DFT results

At the DFT (LDA) level, intermetallic TiRu₃Al₂ (space group Cmmm) shows a density of electronic states g(E) within roughly 0.2 eV on either side of the Fermi level of 0.743 states/eV per atom.

At the hybrid DFT (HSE06) level, Ca3Cd2Cu2As4 (space group P-3m1) (on the lattice of Ca3Mg2Cu2As4) (remark: without LO-TO splitting) shows a highest phonon wavenumber at q = 0 (without LO–TO splitting) of 246 cm-1.

At the OFR2 level, vanadium iron phosphide (VFeP) (space group P6₃/mmc) shows a volume of 11.1 A^3/atom.

At the hybrid DFT (HSE06) level, cadmium tin sulfide (Cd₃SnS₄) (space group I-42m) (using the Cd₃SnSe₄ cell parameters) shows a calculated energy band gap of 1.90 eV.

According to DFT (r2SCAN), PtAg3 (space group Pm-3m) (-1% uniaxial strain along [001]) has a calculated density of 12.98 g/cm3, an average nearest-neighbor distance ⟨dNN⟩ of 2.856 Å, a minimum distance from Pt to its nearest neighbors of 2.856 Å, a longest Pt–X distance (X = first-shell neighbor) of 2.877 Å and a mean strain normal to the load axis of 0.421 %.

At the MACE-MPA-0 (machine-learned potential) level, Cd2HgSe3 (space group Cc) (-1.5% biaxial strain in the (001) plane) shows a volume of 30.0 A^3/atom.

At the hybrid DFT (HSE06) level, Ag₂MgGeS₄ (space group I-42m) shows a calculated density of 4.050 g/cm3, an average nearest-neighbor distance ⟨dNN⟩ of 2.344 Å, a cell length a of 5.538 Å, a lattice parameter c of 11.79 Å and an average distance from the S site to its 4 nearest neighbors of 2.457 Å.

At the PET-MAD-S 1.6 (machine-learned potential) level, intermetallic TiMoCu (space group P4/nmm) (biaxial ε∥ = -0.75%, (100) plane) shows a volume of 14.4 A^3/atom.

According to DFT (PBEsol), intermetallic WRu₄Al₃ (space group Pmmm) (remark: without LO-TO splitting) has a highest phonon wavenumber at q = 0 (without LO–TO splitting) of 348 cm-1.

According to r2SCAN+D3(BJ), NOClF₄ (space group I4cm) (P = 1.5 GPa) has a cell length a of 5.990 Å, a lattice parameter c of 10.28 Å, a calculated density of 2.548 g/cm3, an average nearest-neighbor distance ⟨dNN⟩ of 1.591 Å, a minimum distance from Cl to its nearest neighbors of 1.735 Å and a longest Cl–X distance (X = first-shell neighbor) of 1.888 Å.

According to PET-MAD-S 1.6 (machine-learned potential), scandium hafnium nitride (ScHf₂N₃) (space group P-3m1) has a bulk modulus B of 224 GPa.

At the MACE-MPA-0 (machine-learned potential) level, zirconium tantalum gold nitride (Zr₂TaAuN) (space group P4/mmm) shows a bulk modulus B of 182 GPa.

According to PET-OMAD-S (machine-learned potential), intermetallic MgIr₂In (space group Fm-3m) (remark: without LO-TO splitting) has a highest phonon wavenumber at q = 0 (without LO–TO splitting) of 299 cm-1.

According to DFT (LDA), InSn (space group P4/mmm) (-2% uniaxial strain along [100]) has a density of electronic states g(E) within roughly 0.2 eV on either side of the Fermi level of 0.496 states/eV per atom and an avg. Fermi velocity vF of 11.20 10⁵ m/s.

At the DFT (r2SCAN) level, CuNb2S5O (space group P1) (+3% uniaxial strain along [010]) shows a mean strain normal to the load axis of -0.831 %.

According to DFT (r2SCAN), intermetallic AlYPd₂ (space group P4/mmm) has a heat of formation of -0.83 eV atom⁻¹.

At the PET-OMat-S (machine-learned potential) level, α-Pd₃Nb (biaxial ε∥ = -0.5%, (110) plane) shows a softest optical mode frequency at q = 0 (negative if unstable) of 147.4 cm-1.

At the DFT (PBEsol) level, intermetallic TaCo₃ (space group Pmmn) shows a volume of 11.7 A^3/atom. As measured, TaCo3 (Pm-3m) has a volume of 12.36 Å³/atom (diffraction).

According to EAM (force field), intermetallic Ta₅Pd₂ (space group I4/mmm) has a bulk modulus B of 178 GPa.

At the MS2 level, TiCu2 (space group P6/mmm) shows a density of electronic states g(E) within roughly 0.2 eV on either side of the Fermi level of 0.680 states/eV per atom and an avg. Fermi velocity vF of 4.095 10⁵ m/s.

According to WC, Cs3Li3P2 (space group R-3m) (on the lattice of Cs3Li3As2) has a calculated energy band gap of 1.00 eV.

According to DFT (PBEsol), Zn₄Cd₂S₂TeSe₃ (space group C2) has a highest Gamma-point phonon wavenumber of the calculated cell of 287.5 cm-1.

According to DFT (r2SCAN), Li2InGaSe4 (space group I-4) has a volume of 24.8 A^3/atom.

At the DFT (PBEsol) level, Hg2Zn2S3Se (space group P3m1) shows a heat of formation of -0.46 eV atom⁻¹.

According to DFT (PBEsol), intermetallic YPd (space group Cmcm) (remark: without LO-TO splitting) has a highest phonon wavenumber at q = 0 (without LO–TO splitting) of 172 cm-1.

At the MACE-MPA-0+D3(BJ) (machine-learned potential) level, zinc hafnium oxide (Zn₂HfO₄) (space group C2/m) (biaxial ε∥ = +1%, (010) plane) shows a softest optical mode frequency at q = 0 (negative if unstable) of 87.53 cm-1.

According to DFT (r2SCAN), hafnium titanium carbide (HfTiC) (space group Pmn2₁) has a heat of formation of -0.73 eV atom⁻¹.

According to hybrid DFT (HSE06), Hf2Ti2N3 (space group I4/mmm) has a density of electronic states g(E) within roughly 0.2 eV on either side of the Fermi level of 0.429 states/eV per atom.

At the DFT (PBEsol) level, BaCdCu2O4 (space group Cmmm) shows a heat of formation of -1.12 eV atom⁻¹.

At the DFT (r2SCAN) level, intermetallic CoPt₃Al₄ (space group R3) shows a heat of formation of -0.89 eV atom⁻¹.

According to hybrid DFT (HSE06), intermetallic Sc₃Pt₂Au (space group P4/mmm) has a heat of formation of -1.21 eV atom⁻¹.

According to DFT (r2SCAN), ScLu₃Se₃O₄ (space group Amm2) (using the Lu₃ScS₃O₄ cell parameters) (remark: without LO-TO splitting) has a highest phonon wavenumber at q = 0 (without LO–TO splitting) of 578 cm-1.